Computed values

According to PBEsol0, ordered In0.8Al0.2N [R3m] has a theoretical electronic band gap of 1.51 eV.
At the GGA-PBE level, ordered Hf0.5Zr0.5N [P4/mmm] (biaxially strained by +2% in the (001) plane) shows a minimum optical phonon frequency ω_min at the Γ point (imaginary modes negative) of 162.3 cm⁻¹.
According to GGA-PBE, Ir2CoNi5Si8 [Pm] (under uniaxial strain of -2% in the [010] direction) has a unit cell dimension a of 5.302 Å, a lattice parameter b of 3.272 Å, a unit-cell parameter c of 11.79 Å, a calculated density of 7.809 g/cm3, a mean nearest-neighbour (NN) spacing of 2.309 Å and a minimum first-shell coordination distance d_min of Co of 2.256 Å.
According to GGA-PBE, SbNbSe4 [Cmmm] has a DOS near EF (about ±0.2 eV) of 0.395 states/eV per atom.
According to r²SCAN, Y2WO6 [Cmce] has an atomic volume of 13.0 Å3/atom. As measured, Y2WO6 (P212121) has a volume of 12.98 Å³/atom (diffraction).
According to MACE-MPA-0 (machine-learned potential), yuanjiangite (AuSn) has an atomic volume of 23.8 Å3/atom. Experiment gives it a volume of 22.35 Å³/atom (diffraction).
At the mBJ level, ScInN2 [C2/m] shows an electron band mass of 0.56 m₀.
At the GGA-PBE level, HgAgO [F-43m] shows an atomic volume of 17.3 Å3/atom.